* Cu3Au-type PdCu3, Mo atom occupying a Pd lattice site, site fraction 1/8: r2SCAN+SOC near-Fermi-level density of states (DOS, window half-width ≈ 0.4 eV) 0.472 states/eV per atom
* monoclinic Rh4NiZn(010) (C2/m), 11.8 Å slab: r2SCAN meta-GGA E_surf 2.59 J m-2
* monoclinic Zr10FeSb5 (C2), Hf atom occupying a Zr lattice site (6-fold site), site fraction 1/20: r2SCAN meta-GGA near-Fermi-level density of states (DOS, window half-width ≈ 0.4 eV) 0.708 states/eV per atom, spin polarization near the Fermi level -1.64 %, total spin moment m_s of the cell 4.303 Bohr magnetons, largest single-site spin moment (m_max) 2.613 Bohr magnetons
* tetragonal BaCu2O2 (I41/amd): SevenNet-0 (machine-learned potential) V/N 17.0 A^3/atom; vs lab value: volume 16.48 Å³/atom (diffraction)
* CuNb2Se6, Sb atom occupying a Se lattice site (site 2 of 3) in a sheet, site fraction 1/18: BLYP (remark: doubtful: it includes the strain energy of another functional's geometry) substitution energy E_sub 1.38 eV
* orthorhombic Sr2Rh5Sb4 (Fmmm), Ge atom occupying a Sb lattice site, site fraction 1/12: r2SCAN meta-GGA unit-cell parameter a 5.995 Å, b 10.76 Å, c lattice constant 14.96 Å, mean distance between the dopant and its 5 nearest neighbours 2.458 Å, per-atom volume change ΔV/V_0 -0.888 %
* KCNSe (Pbcm): r2SCAN meta-GGA calculated direct band gap 4.199 eV
* Ba3In4Ge2 (C2/m): HISS calculated bandgap 0.00 eV